PBEsol gives a neutral aluminum vacancy defect (site 3 of 3) in gallium aluminum phosphide GaAlP2 in P3m1 (36-atom host supercell) an average displacement of first-nearest-neighbor atoms away from the defect site of -0.177 Å and a largest host-atom relaxation distance of 0.208 Å. r²SCAN+rVV10 gives Sn4S5Te3 in Pm a near-Fermi-level density of states (DOS, window half-width ≈ 0.4 eV) of 0.253 states/eV per atom. PBE+D3(BJ) predicts that MoSeTe in R3m has a ΔEf of -0.5 eV atom⁻¹. HSE06@PBE predicts that Sn2SiGeO8 in Immm has a theoretical maximum gap around the Fermi energy of 3.302 eV and a theoretical electronic gap between occupied and empty levels of 3.302 eV. PBEsol predicts that the (110) surface of platinum nickel silicide PtNiSi in F-43m (film thickness 7.8 Å) has a near-Fermi-level density of states (DOS, window half-width ≈ 0.2 eV) of 0.528 states/eV per atom. PBE predicts that a (111) film of La3In (about 9 Å thick, with Sn for the outermost In) has a work function φ of 3.0 eV. MS2 gives a two-dimensional structure of indium gallium sulfide InGaS2 (remark: doubtful: the cell and its end members may not have kept one structure) a mixing enthalpy ΔH_mix with respect to InS and GaS in the same 2D structure of 12.71 meV atom⁻¹. LDA predicts that antimony substituting for tin in cadmium tin phosphide CdSnP2 in R3m (1 out of 7) has a near-Fermi-level density of states (DOS, window half-width ≈ 0.4 eV) of 0.213 states/eV per atom. MACE-MPA-0 (machine-learned potential) predicts that the WC-type MoN(11-20) surface in P-6m2 (film thickness 7.1 Å) has a specific surface energy of 2.1 J m⁻². PBEsol predicts that rutile-type MgH2 has a cell volume per atom of 10 Å³/atom. Experimentally, it has a volume of 10.27 Å³/atom (diffraction). PBE predicts that the PtSeTe(11-20) surface in P-3m1 (film thickness 3.9 Å) has a specific surface energy of 0.4 J m⁻². revTPSS predicts that the Al5P4As(100) surface in I-4 (film thickness 17.6 Å) has a valence band maximum below the vacuum level of 5.2 eV.